Computed values

crystal; symmetry; system; theory; remark; result; experiment
BaCaTiSnO6; #82; -; revPBE; -; CBM effective mass 0.63 m_e; -
TlTaS3; #62; +1.5% axial strain in the [100] direction; PET-OMat-S (machine-learned potential); -; "strain energy 0.382 meV per atom; uniaxial stress σ (positive in tension) 0.271 GPa"; -
WMn; #35; -; SCAN; -; magnetic moment 0.78 μB per atom; -
InAuSb2; #156; -; r²SCAN+D3(BJ); -; V/N 31.1 Å³ per atom; -
BaAl2HfO6; #155; -; GGA-PBE; doubtful: it includes the strain energy of another functional's geometry; formation energy -2.79 eV per atom; -
GeSi3O8; #12; -0.75% equibiaxial strain in (100); GGA-PBEsol; -; "a 8.551 Å; unit cell dimension b 5.433 Å; unit-cell edge length c 4.223 Å; ρ_calc 4.822 g/cm³; mean nearest-neighbor separation 1.772 Å; shortest Si–neighbor distance in the first coordination shell 1.757 Å"; -
CdAu2Sn; #216; fixed CdZn2Sn cell; GGA-PBE; -; average Fermi velocity 11.48 10⁵ m/s; -
MnSn2; #140; -2.25% biaxial strain parallel to (100), zero out-of-plane strain; LAK; -; magnetic moment 0.83 μB per atom; -
MgCoTi2O6; #146; -; RPBE; -; largest atomic spin magnetic moment 2.579 μ_B; -
SrCaO2; #166; +2.4% axial strain in the [0001] direction; LDA; -; "strain energy 4.741 meV per atom; uniaxial stress σ (positive in tension) 4.391 GPa"; -
WSe2; -; 2D slab, fixed WS2 cell; HSE; -; computed smallest direct gap 2.804 eV; -
Ta3Nb2VN6; #143; -1.2% equibiaxial strain in (0001); r²SCAN; -; "DOS near E_F (about ±0.4 eV) 0.135 states/eV per atom; strain energy 6.888 meV per atom; half-trace of the in-plane stress tensor (compression negative) -8.453 GPa"; -
scacchite (MnCl2); R-3m; -; rev-vdW-DF2; not the ground state; V/N 22.4 Å³ per atom; -
WMoS2Se2; #187; -3% equibiaxial strain in (0001); LDA; -; computed band gap 0.88 eV; WMoS2Se2 (alloy, P63/mmc): optical gap = 1.74 eV (nanostructure, UV-Vis absorbance)
SnBiSbTe4; -; 2D slab, uniaxially strained in-plane by +1%, normal to a shortest lattice vector; GGA-PBE; -; computed band gap 0.67 eV; -
orthorhombic NiGe; #62; -1.6% axial strain in the [100] direction; GGA-PBEsol; -; "first-shell Ni bond distance (max.) 2.789 Å; mean ε_trans 0.606 %"; -